Bi7Cu4S12 (C2/m): calculated and measured properties

Volume: experiment: 22.27 Å³/atom (diffraction) | calculated: r²SCAN 23.3 Å³/atom